Q: What does DFT (LDA) give for GeSi3C4 (P3m1)?
A: The V/N is 11 Å³ per atom.

Q: What does CHGNet 0.3.0 (machine-learned potential) give for GaAl3N4 (P-4m2) (-3.6% biaxial strain in the (110) plane)?
A: The E<sub>strained</sub> − E<sub>unstrained</sub> is 15.31 meV per atom and the ⟨σ<sub>∥</sub>⟩ (tension positive) is -6.337 GPa.

Task: estimate the PET-OMat-S (machine-learned potential) result for the zirconium tantalum germanide ZrTaGe₂ (R3̄m).
Answer: E<sub>form</sub> -0.3 eV atom⁻¹

In the lab, unstrained ZnO (P63mc) shows a highest zone-centre phonon of 551.7 cm⁻¹ (single crystal, 10 K, inelastic neutron scattering).
Q: What does Tersoff (force field) give for wurtzite ZnO (P63mc) (+2% uniaxial strain along [11-20]) (remark: without LO-TO splitting)?
A: The highest phonon wavenumber at q = 0 (without LO–TO splitting) is 700 cm^-1.

Task: estimate the DFT (LDA) result for the magnesium copper oxide MgCuO₂ (P6̄m2) (remark: doubtful; without LO-TO splitting).
Answer: highest phonon wavenumber at q = 0 (without LO–TO splitting) 555 cm^-1

Experiment gives GeO2 (P42/mnm) at ambient pressure a static permittivity of 14.5 (single crystal, in the basal plane, infrared reflectance).
Task: estimate the DFT-PBEsol result for rutile GeO2 (P42/mnm) (at 6 GPa).
Answer: static dielectric constant κ 13

Q: What does DFT-PBEsol give for BaMoS<sub>4</sub> (I4<sub>1</sub>/a, No. 88) (-1% uniaxial strain parallel to [001]) (remark: doubtful: the result may have an error that comes from the set-up or the analysis)?
A: The m<sub>e</sub>* is 1.49 m₀.

Q: What does DFT-PBE give for Mg<sub>6</sub>SnO<sub>7</sub> (R-3m, No. 166)?
A: The m<sub>e</sub>* is 0.76 m₀.

Q: What does GLLB-SC give for Ga<sub>2</sub>B<sub>2</sub>N<sub>3</sub>As (Pmm2, No. 25) (2 GPa)?
A: The m<sub>e</sub>* is 0.62 m₀.

Q: What does DFT-PBEsol give for WCu (P4/nmm)?
A: The density of states within about 0.2 eV of the Fermi energy is 0.559 states/eV per atom and the average Fermi velocity is 4.125 10⁵ m/s.

Task: estimate the LAK result for hexagonal Ag<sub>2</sub>O (P-3m1, No. 164) (biaxially strained by +1.5% in the (0001) plane).
Answer: density of states within about 0.2 eV of the Fermi energy 0.569 states/eV per atom, average Fermi velocity 3.228 10⁵ m/s, E<sub>strained</sub> − E<sub>unstrained</sub> 1.176 meV per atom and ⟨σ<sub>∥</sub>⟩ (tension positive) 0.781 GPa

Q: What does MACE-MPA-0 (machine-learned potential) give for InGaSb2 (P3m1)?
A: The elastic stiffness coefficient c<sub>44</sub> is 17.98 GPa.

Q: What does optB88-vdW give for NbWS4 (Cm) (+2.4% biaxial strain in the (100) plane, other dimensions held)?
A: The calculated E<sub>gap</sub> is 0.0 eV.

In experiments on unstrained PbZrO3 (Pbam), the density is 8.3 g/cm³.
Task: estimate the DFT-PBEsol result for PbZrO<sub>3</sub> (P4mm, No. 99) (biaxially strained by +3.6% in the (100) plane).
Answer: unit cell dimension c 4.404 Å, density ρ 7.663 g/cm3, mean NN distance 2.120 Å, d<sub>min</sub>(Zr–first shell) 1.941 Å, distance from Zr to its farthest first-shell neighbor 2.463 Å and out-of-plane strain normal to (100) -2.390 %

Experiment gives ZnS (P63mc) a shear modulus of 33.3 GPa (single crystal), a Young's modulus of 87.3 GPa (single crystal), a C11 of 131.2 GPa, a C12 of 59 GPa (single crystal, ultrasonic) and a C13 of 50.9 GPa.
Q: What does DFT-PBEsol give for wurtzite ZnS (P6<sub>3</sub>mc, No. 186)?
A: The modulus of rigidity (Hill average) is 34.02 GPa, the E<sub>Hill</sub> is 89.22 GPa, the elastic stiffness coefficient c<sub>11</sub> is 126.6 GPa, the elastic stiffness coefficient c<sub>12</sub> is 60.00 GPa and the elastic stiffness coefficient c<sub>13</sub> is 46.60 GPa.

Task: estimate the WC result for SrHg (Cmcm, No. 63).
Answer: density of states within about 0.2 eV of the Fermi energy 0.940 states/eV per atom and average Fermi velocity 3.516 10⁵ m/s

Q: What does DFT-PBE give for fcc Ir (Fm-3m) (+1.5% biaxial strain in the (111) plane, other dimensions held)?
A: The mean NN distance is 2.751 Å, the d<sub>min</sub>(Ir–first shell) is 2.751 Å and the distance from Ir to its farthest first-shell neighbor is 2.778 Å.

Task: estimate the DFT-PBEsol result for a two-dimensional (2D) nanosheet of HfZr<sub>2</sub>S<sub>6</sub> (ΔL/L<sub>0</sub> = +3% along the in-plane direction orthogonal to a shortest lattice vector, other dimensions clamped).
Answer: mean NN distance 2.545 Å, separation of the outermost nuclei along the surface normal 2.856 Å, d<sub>min</sub>(Hf–first shell) 2.534 Å and distance from Hf to its farthest first-shell neighbor 2.548 Å

Task: estimate the LAK result for In3AlB2N6 (Cm) (on the lattice of Ga3AlB2N6).
Answer: calculated E<sub>gap</sub> 1.6 eV

Q: What does PET-OMat-S (machine-learned potential) give for RhAl (P3m1, No. 156)?
A: The bulk modulus K is 139 GPa.

Q: What does rev-vdW-DF2 give for WMo3Te8 (Pmm2)?
A: The V/N is 25 Å³ per atom.

Task: estimate the DFT-PBE result for Co<sub>13</sub>Ga<sub>6</sub>Al<sub>7</sub> (R-3, No. 148).
Answer: E<sub>form</sub> -0.3 eV atom⁻¹

Q: What does DFT-PBEsol give for Fe<sub>3</sub>PtSeTe<sub>3</sub> (P3m1, No. 156)?
A: The unit cell dimension c is 10.23 Å.

Task: estimate the revPBE result for WTiCN (R3m, No. 160).
Answer: V/N 10 Å³ per atom